First-principles data

Compound  Space group  Case  Theory  V/N [Å³ per atom]  expt.
bcc Rb  -  -  PET-OMAD-S (machine-learned potential)  84.5  volume 87.10 Å³/atom (5 K, diffraction)
tetragonal BaO2  I4/mmm  +1.2% biaxial strain in the (001) plane  vdW-DF2  18.6  unstrained BaO2 (I4/mmm): volume 16.52 Å³/atom (diffraction)
tetragonal B2NAs  P-4m2  (001) plane strained biaxially by -1%  GFN1-xTB (tight binding)  9.4  -
cubic NaSbF6  Fm-3m  under uniaxial strain of +3% in the [111] direction  LDA  17.4  unstrained NaSbF6 (Fm-3m): volume 17.13 Å³/atom (diffraction)
ScP2  P6/mmm  -  PET-OMAD-S (machine-learned potential)  16.0  -
hexagonal intermetallic SrPd5  P6/mmm  -  GGA-PBE  19.1  volume 18.37 Å³/atom (diffraction)
cubic calcium fluoride CaF2  Fm-3m  -  PET-OMAD-S (machine-learned potential)  13.3  volume 13.59 Å³/atom (298 K, diffraction)
α-Zr  P6_3/mmc  -  optB86b-vdW  22.8  volume 23.28 Å³/atom (diffraction)